DFT results

PBE+D3(BJ) predicts that monoclinic TaWS4 (space group Cm, monoclinic) has a theoretical E_gap of 0.00 eV.

revPBE gives ilmenite CdTiO3 (space group R-3, rhombohedral) a theoretical lowest direct bandgap of 3.233 eV. Experimentally, CdTiO3 (R-3) has a band gap of 3.98 eV (film, 125.07 nm, UV-Vis transmission).

PBEsol0 predicts that rhombohedral Sn3Ge3N8 (space group R-3m, rhombohedral) has a theoretical largest Eg near the Fermi energy of 2.459 eV and a theoretical E_LUMO − E_HOMO of 2.459 eV.

r²SCAN+D3(BJ) predicts that a 2D sheet of rhombohedral Bi2Te3 (space group R-3m, rhombohedral) (layer count 2) has a cleaving energy of 0.32 J/m².